NaTl2RhF6 (Fm-3m): calculated and measured properties

### Density
| source | value | notes |
|---|---|---|
| DFT-PBE | 6.61 g/cm³ | calculated |
| DFT-PBEsol | 7.113 g/cm³ | calculated |
| DFT-r2SCAN | 7.06 g/cm³ | calculated |
| lab | 7 g/cm³ | elpasolite, powder |

### Volume
| source | value | notes |
|---|---|---|
| vdW-DF-cx | 15.33 Å³/atom | calculated |
| PET-OMat-S (machine-learned potential) | 16.2 Å³/atom | calculated |
| DFT (LDA) | 14.25 Å³/atom | calculated |
| r²SCAN+rVV10 | 14.87 Å³/atom | calculated |
| DFT-PBE | 16.3 Å³/atom | calculated |
| PET-OMAD-S (machine-learned potential) | 15.26 Å³/atom | calculated |
| DFT-PBEsol | 15.14 Å³/atom | calculated |
| DFT-r2SCAN | 15.26 Å³/atom | calculated |
| lab | 15.49 Å³/atom | diffraction |

### Lattice constant a
| source | value | notes |
|---|---|---|
| DFT-r2SCAN | 8.47 Å | calculated |
| DFT-PBEsol | 8.461 Å | calculated |
| lab | 8.526 Å | diffraction |